First-principles data

Formula & Space group & Case & experiment & Functional & Remark & Result \\
\hline
CoPtSi4 & No. 123 & under 6 GPa & - & DFT (LDA) & - & density of states N(E) averaged over approximately EF ± 0.2 eV 0.201 states/eV per atom \\
V6WSn & No. 200 & - & - & r2SCAN+SOC & - & volume per atom 14.5 A^3/atom \\
In7P2As3Sb2 & No. 160 & -1.5% [1-100] uniaxial strain & - & PET-OMat-S (machine-learned potential) & without LO-TO splitting & highest phonon wavenumber at q = 0 (without LO–TO splitting) 293 cm^-1 \\
B3GaAs4 & P3m1 & on the lattice of B3GaP4 & - & SevenNet-0 (machine-learned potential) & without LO-TO splitting & highest phonon wavenumber at q = 0 (without LO–TO splitting) 805 cm^-1 \\
MgScPdSn & F-43m & - & - & SOGGA11 & - & volume per atom 20.5 A^3/atom \\
YCoAl2 & No. 63 & +1% [100] uniaxial strain & - & DFT-HSE06 & - & min. optical phonon freq. at Γ (imag. as negative) 114.6 cm^-1 \\
Zn3Sn & No. 166 & - & - & PET-OMat-S (machine-learned potential) & - & enthalpy of formation 0.11 eV per atom \\
HfZrGeN & No. 187 & - & - & DFT-HSE06 & - & density of states N(E) averaged over approximately EF ± 0.2 eV 0.349 states/eV per atom \\
CaNiGeSi2 & No. 107 & - & - & PBEsol+DMFT & - & largest long-lived d-shell local moment in the paramagnetic state 0.014 Bohr magnetons; highest instantaneous on-site magnetic moment of the d electrons 0.953 Bohr magnetons; quasiparticle mass enhancement 1/Z 1.040 \\
LuAlTa2O8 & Imm2 & - & - & DFT-PBEsol & - & electron band mass 0.84 m0 \\
ordered In0.75Al0.25P & No. 38 & - & In0.75Al0.25P (alloy, P63mc): band gap 2.05 eV (nanostructure, 300 K, cathodoluminescence) & r2SCAN+D4 & - & computed VBM–CBM gap 1.55 eV \\
MoPt3 & No. 166 & - & - & DFT (LDA) & - & density of states N(E) averaged over approximately EF ± 0.2 eV 0.864 states/eV per atom; average band velocity magnitude at EF 5.098 10⁵ m/s \\